First-principles data

Task: estimate the DFT-r2SCAN result for CaFeRhP2 (space group F222, #22) (I-4m2 configuration).
Answer: volume per atom 15.0 Å³/atom

Task: estimate the DFT-PBEsol result for K2PbHfSe4 (space group P2/m, #10).
Answer: B0 38 GPa

Task: estimate the DFT-HSE06 result for SrTiIrGa (space group F-43m, #216).
Answer: volume per atom 17.8 Å³/atom

Q: What does DFT (LDA) give for Ta4Nb3W (space group P4/mmm, #123)?
A: The near-Fermi-level density of states (DOS, window half-width ≈ 0.2 eV) is 1.260 states/eV per atom.

Task: estimate the DFT-PBEsol result for Pd4Ag5 (space group Immm, #71) (cell parameters taken from Pd4Cu5).
Answer: near-Fermi-level density of states (DOS, window half-width ≈ 0.2 eV) 0.363 states/eV per atom, Hill-averaged shear modulus GH 98.36 GPa, Hill-averaged Young's modulus 272.7 GPa, ν (Hill average) 0.386, polycrystalline longitudinal sound velocity 6.192 km/s and transverse sound velocity vt of the polycrystalline aggregate 2.665 km/s

Q: What does DFT-HSE06 give for Y3Cu4Al2 (space group C2/m, #12) (remark: without LO-TO splitting)?
A: The highest optical phonon frequency at Γ is 301 cm-1.

Task: estimate the DFT-PBEsol result for Pt7Cu (space group Fm-3m, #225) (P = 5 GPa).
Answer: volume per atom 14.4 Å³/atom
Experiment gives Pt7Cu (Fm-3m) at ambient pressure a volume of 14.77 Å³/atom (diffraction).

Q: What does SCAN give for CaPbC2O6 (space group R-3, #148)?
A: The threshold energy for strong absorption (10 per micrometer) is 4.714 eV, the reflectance R at λ = 589 nm is 9.343 %, the refractive index n (λ = 589 nm) is 1.881, the optical extinction coefficient at a wavelength of 589 nm is 0.000, the refractive index n (λ = 193 nm) is 2.034 and the optical extinction coefficient at a wavelength of 193 nm is 0.857.

Task: estimate the DFT-r2SCAN result for La6O6SeS2 (space group P-31m, #162).
Answer: electron effective mass m* 0.93 mₑ

Q: What does DFT-PBEsol give for Pd9AgBi2 (space group P4/mmm, #123) (P = 4 GPa)?
A: The near-Fermi-level density of states (DOS, window half-width ≈ 0.4 eV) is 0.630 states/eV per atom.

Task: estimate the PBEsol+D3 result for Rb2MgHgF6 (space group Fm-3m, #225).
Answer: ν (Hill average) 0.325, polycrystalline longitudinal sound velocity 4.301 km/s, transverse sound velocity vt of the polycrystalline aggregate 2.189 km/s and θD from the mean sound velocity 292.2 K

Task: estimate the DFT-r2SCAN result for Cs2O (space group Pnnm).
Answer: volume per atom 33.0 Å³/atom
When Cs2O (R-3m) is measured, the volume is 33.10 Å³/atom (diffraction).

Q: What does HSE06+D3 give for C6Al2Cl10N2S4 (space group P-1, #2) (uniaxially strained by -2% along [001])?
A: The unit-cell parameter a is 7.347 angstrom, the unit-cell parameter b is 7.285 angstrom, the lattice constant c is 11.10 angstrom, the density is 1.910 g/cc, the mean nearest-neighbor separation is 1.757 angstrom and the minimum distance from S to its nearest neighbors is 1.544 angstrom.
When C6Al2Cl10N2S4 (P-1) is measured, a = 7.202, b = 7.229, c = 11.284 Å (293 K, X-ray diffraction, on the paper's own axes).

Q: What does r2SCAN+D3(BJ) give for C7H4Br2Se (space group P21/m)?
A: The formation enthalpy is 0.12 eV atom⁻¹.

Task: estimate the DFT-r2SCAN result for ZrGe (space group F-43m, #216).
Answer: calculated smallest valence-to-conduction band gap at the same k-point 0.298 eV

Task: estimate the HSE06+D3 result for C16H12N8Se2 (space group P-1, #2).
Answer: density 1.912 g/cc, mean nearest-neighbor separation 1.193 angstrom, unit-cell parameter a 5.590 angstrom, unit-cell parameter b 7.806 angstrom, lattice constant c 9.837 angstrom and average nearest-neighbor distance at the 2-coordinate Se site 1.871 angstrom